DFT-r2SCAN run on Cu₃TaTe₂S₂ in #35 finished: formation energy from the elements = -0.5 eV atom⁻¹
DFT-r2SCAN run on C15 NbCr₂ in #227 finished: formation energy from the elements = 0.2 eV atom⁻¹ [experiment: formation enthalpy -8.701 kJ/mol (drop solution calorimetry)]
DFT-r2SCAN run on Nb₂O₃ in #148 finished: formation energy from the elements = -2.6 eV atom⁻¹
r2SCAN+U run on ZnMnFe4O8 in F-43m finished: formation energy from the elements = -1.8 eV atom⁻¹
DFT-r2SCAN run on Hf2NiIr5 in Pbam finished: formation energy from the elements = -0.8 eV atom⁻¹
r2SCAN+U run on LiLa₄NiO₈ in #65 finished: formation energy from the elements = -3.2 eV atom⁻¹
DFT-r2SCAN run on Zr₆CN₂ in #162 finished: formation energy from the elements = -1.1 eV atom⁻¹
DFT-r2SCAN run on Bi₂Ge₃S₆ in #12 finished: formation energy from the elements = -0.3 eV atom⁻¹